{"formula": "chalcopyrite LiGaTe2", "sg": "I-42d, no. 122", "xc": "LDA", "effective mass of electrons [m_e]": 0.47}
{"formula": "zinc-blende AlP", "xc": "PBE", "average volume per atom [Å3/atom]": 20.9}
{"formula": "tetragonal NiCu2Hg", "sg": "P4/mmm, no. 123", "xc": "LDA (VWN)", "D(E) averaged from about 0.2 eV below to about 0.2 eV above EF [states/eV per atom]": 0.312, "mean Fermi velocity ⟨vF⟩ [10⁵ m/s]": 5.755}
{"formula": "D022 TaAl3", "sg": "I4/mmm, no. 139", "case": "(110) plane strained biaxially by -3.6%, remaining dimensions unchanged", "xc": "PET-OMAD-S (machine-learned potential)", "strain energy per atom [meV atom⁻¹]": 45.45, "mean biaxial stress (tension positive) [GPa]": -14.04}
{"formula": "trigonal ordered Ga0.5Al0.5N", "sg": "P3m1, no. 156", "case": "(0001) in-plane biaxial strain of +2%", "xc": "PBEsol", "remark": "without LO-TO splitting", "top zone-centre optical mode [cm^-1]": 684}
{"formula": "tetragonal ordered CdS0.5Te0.5", "sg": "P-4m2, no. 115", "case": "(001) plane strained biaxially by +1.5%, remaining dimensions unchanged", "xc": "r2SCAN", "theoretical band gap [eV]": 0.93}
{"formula": "perovskite KMgF3", "sg": "Pm-3m", "case": "at 3 GPa", "xc": "r2SCAN", "effective mass of electrons [m_e]": 0.51}
{"formula": "W2Nb", "sg": "I4/mmm", "xc": "PBEsol", "calculated density [g/cm^3]": 15.72, "average nearest-neighbor distance [Å]": 2.744, "cell parameter a [Å]": 3.182, "cell parameter along the c axis [Å]": 9.605, "mean Nb-site bond distance (CN = 8) [Å]": 2.780}
{"formula": "Ni3Cu3Sn2", "sg": "P-6m2", "xc": "PBEsol", "bulk modulus K [GPa]": 161}
{"formula": "B1 TiC", "case": "(001) in-plane biaxial strain of +0.8%", "xc": "MEAM (force field)", "average volume per atom [Å3/atom]": 10.9, "lab value": "unstrained TiC (Fm-3m): volume = 10.13 Å³/atom (diffraction)"}
{"formula": "fcc Ca", "sg": "Fm-3m", "case": "at 1 GPa", "xc": "r2SCAN", "dimensionless electron–phonon coupling λel-ph": 0.133, "mean free path of electrons at 300 K [nm]": 21.29}
{"formula": "GeSiC2", "sg": "P-4m2", "case": "-2% biaxial strain in the (100) plane", "xc": "PBEsol", "polycrystalline shear modulus in the Voigt-Reuss-Hill approximation [GPa]": 172.2, "Young's modulus E in the Hill approximation [GPa]": 414.2, "strain energy per atom [meV atom⁻¹]": 14.81, "mean biaxial stress (tension positive) [GPa]": -10.75, "VRH Poisson's ratio": 0.203}
{"formula": "cubic Ca3NSb", "sg": "Pm-3m, no. 221", "case": "uniaxial strain ε = -1.6% along [001]", "xc": "LDA", "average volume per atom [Å3/atom]": 21.2, "lab value": "unstrained Ca3NSb (Pm-3m): volume = 22.87 Å³/atom (diffraction)"}
{"formula": "cubic FeAg3", "sg": "Pm-3m, no. 221", "xc": "MACE-MPA-0 (machine-learned potential)", "remark": "not the ground state", "bulk modulus K [GPa]": 95}
{"formula": "CaMg2Sb2", "sg": "P-3m1", "xc": "PET-OMat-S (machine-learned potential)", "lattice thermal conductivity at 300 K, averaged over x, y and z [W m⁻¹ K⁻¹]": 4.293, "phonon thermal conductivity κph in the plane normal to c at 300 K [W m⁻¹ K⁻¹]": 4.352, "c-axis κ_lat at 300 K [W m⁻¹ K⁻¹]": 4.176, "average κL at 300 K (isotopically pure) [W m⁻¹ K⁻¹]": 4.333, "lab value": "thermal conductivity = 4.55 W/(m K) (polycrystal, 295 K, laser flash)"}
{"formula": "LaMgBN", "sg": "P4/nmm", "xc": "PBEsol", "elastic tensor component C33 [GPa]": 257.2, "elastic tensor component C44 [GPa]": 58.13, "VRH Poisson's ratio": 0.259}
{"formula": "rutile MgF2", "sg": "P42/mnm", "xc": "PBEsol", "elastic tensor component C44 [GPa]": 52.93, "VRH Poisson's ratio": 0.282, "longitudinal wave velocity of the polycrystalline aggregate [km/s]": 7.335, "transverse wave speed cT in a polycrystalline solid [km/s]": 4.041, "Debye temperature (elastic) [K]": 604.9, "lab value": "C44 = 56.4 GPa (tetragonal, single crystal, 298 K), Poisson's ratio = 0.269, longitudinal speed of sound = 7.4 km/s (rutile, polycrystal), transverse speed of sound = 4.164 km/s (rutile, polycrystal, 298 K, ultrasonic pulse), Debye temperature = 535 K (tetragonal, single crystal)"}
{"formula": "delafossite AgInO2", "sg": "R-3m, no. 166", "case": "20 GPa", "xc": "PBEsol", "lowest optical phonon frequency at Γ (imaginary shown as negative) [cm^-1]": 69.28}
{"formula": "Ta2RuCu", "sg": "P4mm", "xc": "r2SCAN+D3(BJ)", "ΔHf [eV per atom]": -0.14}
{"formula": "RuO2", "sg": "P42/mnm", "xc": "PBEsol", "electron-phonon resistivity at 300 K [μΩ-cm]": 39.6, "lab value": "resistivity = 35.2 μΩ cm (295 K)"}
{"formula": "B2 ScCu", "sg": "Pm-3m, no. 221", "xc": "PBEsol", "elastic tensor component C44 [GPa]": 52.74, "VRH Poisson's ratio": 0.304, "longitudinal wave velocity of the polycrystalline aggregate [km/s]": 5.362, "transverse wave speed cT in a polycrystalline solid [km/s]": 2.844, "Debye temperature (elastic) [K]": 371.2}
{"formula": "Nowotny–Juza LiZnAs", "case": "8 GPa", "xc": "HSE06@PBE", "theoretical Eg^dir [eV]": 2.174, "lab value": "LiZnAs (F-43m) at ambient pressure: band gap = 1.51 eV (300 K, optical absorption edge)"}
{"formula": "tetragonal HfZr2TiN4", "sg": "I-4m2, no. 119", "xc": "SevenNet-l3i5 (machine-learned potential)", "bulk modulus K [GPa]": 259}
{"formula": "MgZn2SSe2", "sg": "I-4m2", "xc": "PBE", "elastic tensor component C13 [GPa]": 46.14, "elastic tensor component C33 [GPa]": 78.61, "elastic tensor component C44 [GPa]": 29.77, "VRH Poisson's ratio": 0.318, "longitudinal wave velocity of the polycrystalline aggregate [km/s]": 4.629, "transverse wave speed cT in a polycrystalline solid [km/s]": 2.392}
{"formula": "MgMoN2", "sg": "P63/mmc", "case": "at 8 GPa", "xc": "r2SCAN", "theoretical band gap [eV]": 0.90}
{"formula": "antiperovskite Ca3NBi", "xc": "PBEsol", "remark": "without LO-TO splitting", "top zone-centre optical mode [cm^-1]": 303}
{"formula": "rock-salt PbSe", "xc": "PBEsol", "lattice thermal conductivity at 300 K, averaged over x, y and z [W m⁻¹ K⁻¹]": 1.943, "average κL at 300 K (isotopically pure) [W m⁻¹ K⁻¹]": 1.952, "lab value": "thermal conductivity = 2 W/(m K) (300 K)"}
{"formula": "tetragonal WCo2Ag", "sg": "P4/mmm, no. 123", "xc": "r2SCAN", "remark": "without LO-TO splitting", "top zone-centre optical mode [cm^-1]": 274}
{"formula": "3C-SiC", "sg": "F-43m", "xc": "HSE06@PBE", "theoretical Eg^dir [eV]": 5.767, "lab value": "smallest direct gap = 6.0 eV (cubic, 300 K)"}
{"formula": "tetragonal ordered Sc0.5Al0.5N", "sg": "P4/mmm, no. 123", "case": "uniaxial strain ε = +3.6% along [110]", "xc": "mBJ", "effective mass of electrons [m_e]": 0.39}
{"formula": "trigonal CdAs2O6", "sg": "P-31m, no. 162", "case": "6 GPa", "xc": "PET-OMat-S (machine-learned potential)", "remark": "without LO-TO splitting", "top zone-centre optical mode [cm^-1]": 733}
{"formula": "diamond (C)", "xc": "PBE0", "theoretical band gap [eV]": 6.07, "lab value": "band gap = 5.4 eV (diamond, 298 K)"}